Calculated properties

[r²SCAN] Pb2K [P63/mmc, hexagonal]: lattice parameter a = 6.707 angstrom, length of lattice vector c = 10.852 angstrom [experiment: a = 6.66, c = 10.76 Å (C14, 298 K, X-ray powder diffraction)]
[r2SCAN+rVV10] TiO2 (anatase, 8 f.u.) with Sc on 2 of the Ti sites and 2 Li in interstitial positions, stress-free P-1 cell, most stable atomic arrangement found, axes from the ideal anatase unit cell (a ≤ b) (remark: not checked against measurements; functionals give different space groups): lattice parameter a = 3.882 angstrom, lattice parameter b = 3.909 angstrom, length of lattice vector c = 9.493 angstrom, V_cell/Z = 36.01 Å3, maximum deviation of the cell angles from 90° = 0.6 degrees
[r²SCAN] TiGeSb [P4/nmm]: lattice parameter a = 3.701 angstrom, length of lattice vector c = 8.242 angstrom [experiment: a = 3.702, c = 8.214 Å (single crystal, 295 K, single-crystal X-ray diffraction)]
[r²SCAN] polar orthorhombic (Pca21) Hf0.5Zr0.5O2 with Gd on 6.25% of the cation sites, Ge on 3.12% of the cation sites and compensating vacancies on 1.56% of the O sites, stress-free, one quasi-random Zr15Hf14Gd2GeO63 cell (remark: not checked against measurements): lattice parameter a = 5.277 angstrom, lattice constant b = 5.076 angstrom, unit-cell dimension along the c axis = 5.107 angstrom
[r²SCAN] LiMo6S8 [R-3]: lattice parameter a (hexagonal setting) = 9.344 angstrom, hexagonal lattice constant c = 10.868 angstrom
[PBEsol] rutile TiO2, (110) film at -2% biaxial strain, space group Imma, the ideal rutile cell's axes a ≤ b (remark: not checked against measurements): lattice parameter a = 4.580 angstrom, lattice parameter b = 4.580 angstrom, length of lattice vector c = 2.880 angstrom, V_cell/Z = 30.19 Å3, maximum deviation of the cell angles from 90° = 2.0 degrees
[LDA] orthorhombic Pca2_1 ZrO2 with La and Ga on 3.12% and 3.12% of the cation sites and compensating V_O on 1.56% of the O sites, fully relaxed Zr30LaGaO63 supercell, one special quasi-random structure (remark: not checked against measurements): lattice parameter a = 5.216 angstrom, lattice constant b = 5.007 angstrom, unit-cell dimension along the c axis = 5.050 angstrom
[LDA] zinc blende Al0.75Sc0.25N doped with 4.17% In on the cation sites, fully relaxed Al34Sc12In2N48 supercell, one special quasi-random structure (remark: not checked against measurements): lattice parameter a = 4.481 angstrom
[LDA] rock-salt ZnO co-doped with 4.17 at.% Li and 4.17 at.% In (cation basis), fully relaxed Zn44Li2In2O48 supercell, one special quasi-random structure (remark: not checked against measurements): lattice parameter a = 4.226 angstrom
[LDA] polar o-Hf0.5Zr0.5O2 with 6.25% of the cations replaced by Ti, (001) film, 0% biaxial strain, one Hf15Zr15Ti2O64 SQS (remark: not checked against measurements): lattice parameter a = 5.185 angstrom, lattice constant b = 4.976 angstrom, unit-cell dimension along the c axis = 4.998 angstrom
[PBEsol] GaN with 41.7% cation-site Sc doping in the layered-hexagonal (h-BN-type) phase, layers held planar, 0% biaxial strain relative to the wurtzite phase's (0001) plane, one Ga28Sc20N48 SQS cell (remark: not checked against measurements): lattice parameter a = 3.331 angstrom, unit-cell dimension along the c axis = 4.763 angstrom
[r2SCAN+rVV10] cadmium-doped wurtzite ZnO (25% of cation sites), (0001) film, +1% biaxial strain, one Zn36Cd12O48 SQS (remark: not checked against measurements): lattice parameter a = 3.353 angstrom, unit-cell dimension along the c axis = 5.237 angstrom
[r2SCAN+rVV10] zinc blende ZnO doped with 4.17% Mg on the cation sites, fully relaxed Zn46Mg2O48 supercell, one special quasi-random structure (remark: not checked against measurements): lattice parameter a = 4.539 angstrom
[RPBE] B2 PdLi: lattice parameter a = 3.036 angstrom [experiment: a = 2.977 Å (diffraction)]
[r²SCAN] gadolinium-doped wurtzite Al0.75Sc0.25N (12.5% of cation sites), fully relaxed Al30Sc12Gd6N48 supercell, one special quasi-random structure (remark: not checked against measurements): lattice parameter a = 3.326 angstrom, unit-cell dimension along the c axis = 5.076 angstrom
[PBEsol] wurtzite Al0.67Sc0.33N with Ti on 6.25% of the cation sites and compensating vacancies on 2.08% of the cation sites, stress-free, one quasi-random Al28Sc16Ti3N48 cell (remark: not checked against measurements): lattice parameter a = 3.331 angstrom, unit-cell dimension along the c axis = 4.766 angstrom